Calculations on tetragonal ordered PbTi$_{0.5}$Zr$_{0.5}$O$_{3}$ (P4/mmm, tetragonal) with r²SCAN yield a hole eff. mass (directional harmonic avg.) of 0.473 m_e.
With GGA-PBEsol, we obtain for a 2D form of ordered In$_{0.5}$Ga$_{0.5}$Se (+3.2% uniaxial strain along the shortest lattice vector) an E(ε) − E(0) of 5.809 meV/atom and an in-plane uniaxial stress (+ tensile, − compressive) of 1.648 N/m.
Calculations on orthorhombic ordered Sn$_{0.5}$Ge$_{0.5}$Se$_{2}$ (Cmmm, orthorhombic) with rSCAN yield an electronic DOS in a window of about ±0.2 eV centered on the Fermi energy of 0.358 states/eV per atom.
Calculations on tetragonal FeGa$_{3}$ (P4$_{2}$/mnm, tetragonal) (ε$_{biax}$ = +2% in the (001) plane) with GGA-PBE yield an atomic volume of 16.5 Å3/atom. Experiment gives unstrained FeGa3 (P42/mnm) a volume of 16.07 Å³/atom (diffraction).
With DFT-LDA, we obtain for cubic ZrIr$_{4}$Ag (F-43m, cubic) a ρ of 16.84 g/cm^3, an average nearest-neighbor distance of 2.709 Å, a lattice parameter a of 7.255 Å and an average nearest-neighbor distance at the 16-coordinate Ag site of 3.041 Å.
Calculations on orthorhombic ordered Hf$_{0.25}$Ti$_{0.75}$Si$_{2}$ (C222, orthorhombic) (ε$_{biax}$ = -1% in the (001) plane) with DFT-LDA yield an atomic volume of 13.8 Å3/atom.
With GGA-PBE, we obtain for monoclinic ordered WNbSe$_{3.5}$Te$_{0.5}$ (Pm, monoclinic) ((001) in-plane biaxial strain of +3%, no out-of-plane cell relaxation) an electronic DOS in a window of about ±0.4 eV centered on the Fermi energy of 0.455 states/eV per atom.
Calculations on a sheet of CuGaBr4 (+2% biaxial strain in its plane) with optB88-vdW yield an electron affinity (EA) of 5.21 eV.